## stannite copper cadmium tin sulfide
r2SCANh results
remark: doubtful
computed largest energy gap near the Fermi level: 0.910 eV
experimental value: band gap = 1.38 eV

## B-type Sc2O3 (C2/m)
HSE results
computed largest energy gap near the Fermi level: 5.199 eV
computed energy separation between the highest filled and lowest empty states: 5.199 eV
experimental value: Sc2O3 (Ia-3): band gap = 6.0 eV (approximate)

## In2PAs (P-4m2), neutral As vacancy, 32-atom cell
r2SCANh results
remark: doubtful: the step to a band edge, which was taken from another method's bands, may not hold here
computed largest energy gap near the Fermi level: 0.259 eV
computed energy separation between the highest filled and lowest empty states: 0.032 eV

## Ga3Al4PAs6 (Cm, No. 8)
HSE results
computed largest energy gap near the Fermi level: 1.845 eV
computed energy separation between the highest filled and lowest empty states: 1.845 eV

## HfTiO4 (Pmma)
MS2 results
computed largest energy gap near the Fermi level: 2.424 eV
computed energy separation between the highest filled and lowest empty states: 2.424 eV
experimental value: HfTiO4 (orthorhombic, Pbcn): optical gap = 3.42 eV (nanostructure, nanocrystalline sputtered film, allowed indirect transition, optical transmission)

## CdZn3S2Se2 (Cm, No. 8), Cu-for-Zn substitution (next to 4 Se), +2.4% biaxial strain in the (11-20) plane (indexed on the ordered cell), 1 in 12
GGA-PBEsol results
computed largest energy gap near the Fermi level: 0.683 eV
computed energy separation between the highest filled and lowest empty states: 0.000 eV

## Cu2InAlSe4 (I-4, No. 82), neutral antisite Al on the Cu sublattice (site 2 of 2), 32-atom host supercell
optB88-vdW results
computed largest energy gap near the Fermi level: 0.276 eV
computed energy separation between the highest filled and lowest empty states: 0.000 eV

## Al2PSb (P-4m2)
HSE results
computed largest energy gap near the Fermi level: 1.268 eV
computed energy separation between the highest filled and lowest empty states: 1.268 eV

## HfZrSn2S4Se4 (P3m1, No. 156), neutral O at an interstitial site, 36-atom host supercell
HSE06@PBE results
computed largest energy gap near the Fermi level: 1.237 eV
computed energy separation between the highest filled and lowest empty states: 1.237 eV

## Cu2InAlO4 (P2/m, No. 10), neutral Cu monovacancy (site 2 of 2), 32-atom host supercell
GGA-PBEsol results
computed largest energy gap near the Fermi level: 1.480 eV
computed energy separation between the highest filled and lowest empty states: 0.000 eV

## In2SeS (P-6m2, No. 187)
PBE+D3 results
computed largest energy gap near the Fermi level: 0.495 eV
computed energy separation between the highest filled and lowest empty states: 0.495 eV

## CdZn3S4 (P3m1, No. 156), neutral S self-interstitial, 32-atom host supercell
GGA-PBE results
computed largest energy gap near the Fermi level: 1.353 eV
computed energy separation between the highest filled and lowest empty states: 1.353 eV
experimental value: Cd0.25Zn0.75S (alloy, P63mc): band gap = 3.2 eV (film, optical absorption)

## SnPtTeSSe2, neutral Te vacancy in a sheet, 36-atom cell
HSE results
computed largest energy gap near the Fermi level: 0.811 eV
computed energy separation between the highest filled and lowest empty states: 0.811 eV

## MgZn2Te3 (P-4m2), neutral Te vacancy (site 1 of 4), 24-atom cell
HSE results
computed largest energy gap near the Fermi level: 2.044 eV
computed energy separation between the highest filled and lowest empty states: 2.044 eV

## TiSi2C3 (P3m1, No. 156), Hf-for-Ti substitution (site 1 of 2), sublattice concentration 1/8
AM05 results
computed largest energy gap near the Fermi level: 1.077 eV
computed energy separation between the highest filled and lowest empty states: 1.077 eV

## La4Ti3O12 (R-3)
HSE06+D3(BJ) results
computed largest energy gap near the Fermi level: 4.530 eV
computed energy separation between the highest filled and lowest empty states: 4.530 eV
experimental value: band gap = 3.9 eV (powder, diffuse reflectance)